## Ga₅P₂AsSb₂ [I-4m2, no. 119], in the In₅P₂AsSb₂ lattice
r2SCAN results
remark: without LO-TO splitting
top optical phonon: 274 cm-1

## Ag2PSe4 [I-42m]
PBEsol results
remark: doubtful: it relaxed to a cell whose proportions differ from the given one's by over 8%; without LO-TO splitting
top optical phonon: 415 cm-1

## SrCaPd2Ga2 [P-3m1]
PBEsol results
remark: without LO-TO splitting
top optical phonon: 209 cm-1

## ZrCo₂Ge₂ [I4/mmm, no. 139], (110) in-plane biaxial strain of +0.8%
PBEsol results
remark: without LO-TO splitting
top optical phonon: 334 cm-1

## YAsTe [P4/nmm, no. 129], P = 4.5 GPa
r2SCAN results
remark: without LO-TO splitting
top optical phonon: 205 cm-1

## ScS [P63/mmc]
PET-MAD-S 1.6 (machine-learned potential) results
remark: without LO-TO splitting
top optical phonon: 312 cm-1

## Al₉Nb₂Ti [Fmmm, no. 69], P = 5 GPa
PBEsol results
remark: without LO-TO splitting
top optical phonon: 402 cm-1

## Ba2LaNbO6 [R-3], on the lattice of Ba2LaBiO6
r2SCAN results
remark: without LO-TO splitting
top optical phonon: 722 cm-1

## AgTi₂B₂ [Cmmm, no. 65]
r2SCAN results
remark: without LO-TO splitting
top optical phonon: 892 cm-1

## SrCa2AuN [P4/mmm]
PBEsol results
remark: without LO-TO splitting
top optical phonon: 318 cm-1

## HfSiO4 [I41/amd], -2% biaxial strain in the (110) plane
r2SCAN results
remark: without LO-TO splitting
top optical phonon: 1056 cm-1
expt.: unstrained HfSiO4 (I41/amd): highest zone-centre phonon 1022 cm⁻¹ (powder, Raman spectroscopy)

## ZnVCaF₆ [P312, no. 149], (0001) in-plane biaxial strain of +2.4%
r2SCAN results
remark: without LO-TO splitting
top optical phonon: 443 cm-1

## AgNi₃Co₂ [P4/mmm, no. 123]
PBEsol results
remark: without LO-TO splitting
top optical phonon: 279 cm-1

## Cd₂AgCuBa₂S₅ [Cm, no. 8], (001) in-plane biaxial strain of +1.5%
MACE-MPA-0+D3(BJ) (machine-learned potential) results
remark: without LO-TO splitting
top optical phonon: 288 cm-1

## Bi₂Mg₂RbK [P4mm, no. 99]
PBEsol results
remark: without LO-TO splitting
top optical phonon: 246 cm-1

## InTe [R3m], -4.5% biaxial strain in the (0001) plane, other dimensions held
rev-vdW-DF2 results
remark: without LO-TO splitting
top optical phonon: 212 cm-1

## Zn₂HgCdSe₄ [P-42m, no. 111]
SOGGA results
remark: without LO-TO splitting
top optical phonon: 207 cm-1

## RuCo₃Sr₈ [Pm-3m, no. 221], in the Sr₈RuIr₃ lattice
r2SCAN results
remark: doubtful: the run may have ended in a false, metastable or unconverged electronic or spin state; without LO-TO splitting
top optical phonon: 398 cm-1

## CsCl-type AlIr, (110) in-plane biaxial strain of +0.75%
r2SCAN results
remark: without LO-TO splitting
top optical phonon: 298 cm-1

## L12 TiPt3 [Pm-3m], -2% uniaxial strain along [111]
PBEsol results
remark: without LO-TO splitting
top optical phonon: 194 cm-1

## CdAgPdHf [F-43m, no. 216]
PET-OMat-S (machine-learned potential) results
remark: without LO-TO splitting
top optical phonon: 144 cm-1

## RuMoNbTi [F-43m, no. 216]
BEEF-vdW results
remark: without LO-TO splitting
top optical phonon: 257 cm-1

## Pb3MgS4 [R-3m]
r2SCAN results
remark: without LO-TO splitting
top optical phonon: 285 cm-1

## AlZr₂Y [P4/mmm, no. 123]
rVV10 results
remark: without LO-TO splitting
top optical phonon: 229 cm-1